First-principles data

TeSiO4 in Cmmm; GGA-PBEsol; volume: 11 Å³ per atom
tetragonal BaInSb in I41md; GGA-PBE; density of states within about 0.2 eV of the Fermi level: 0.480 states/eV per atom
hexagonal Bi2F2SbTa in P-6m2; PBE+D3(BJ); density: 10.36 g/cm³; mean distance to the nearest neighbour: 2.797 Å; lattice constant a: 3.229 Å; lattice constant c: 13.47 Å; mean distance from the F site to its 3 nearest neighbours: 2.526 Å
trigonal C2SiZr in P3m1, (0001)-plane biaxial strain: -0.8%; GGA-PBEsol (remark: without LO-TO splitting); top optical phonon: 828 cm⁻¹
orthorhombic Ge7Si5Sn2 in Imm2, Imm2 site ordering, fraction of unlike pairs = 29%; GFN1-xTB (tight binding) (remark: without LO-TO splitting); top optical phonon: 349 cm⁻¹
PbSnSSe in Amm2, +1.6% uniaxial strain along [100]; HSE06@PBE (remark: doubtful: the step to a band edge, which was taken from another method's bands, may not hold here); calculated band gap: 1.2 eV
rhombohedral Li2NbO6Ta in R3, ε_[1-100] = +1.5%, uniaxial; PET-OMAD-S+D3(BJ) (machine-learned potential); energy relative to the unstrained cell: 1.376 meV/atom; uniaxial stress, positive in tension: 2.774 GPa
tetragonal Cl2MgNa4Te2 in I4/mmm, ε_[110] = -1.5%, uniaxial; GGA-PBE (remark: without LO-TO splitting); top optical phonon: 282 cm⁻¹
cubic perovskite NbO3Sr in Pm-3m, (001)-plane biaxial strain: -2.4%; WC (remark: doubtful: the k-mesh, or the interpolation on it, may be too coarse); density of states at the Fermi level: 0.237 states/eV per atom
rhombohedral Ba2ClP in R-3m, ε_[11-20] = -1.6%, uniaxial; GGA-PBEsol; volume: 34 Å³ per atom [experiment: unstrained Ba2ClP (R-3m): volume = 35.15 Å³/atom (diffraction)]
rutile TiO2 in P42/mnm, -1% biaxial strain in the (001) plane; GGA-PBEsol; volume: 10 Å³ per atom [experiment: unstrained TiO2 (P42/mnm): volume = 10.41 Å³/atom (diffraction)]
molybdomenite (O3PbSe), ε_[100] = -0.5%, uniaxial; rev-vdW-DF2; longest distance from Se to its first shell of neighbours: 1.743 Å; mean transverse strain: 0.180 %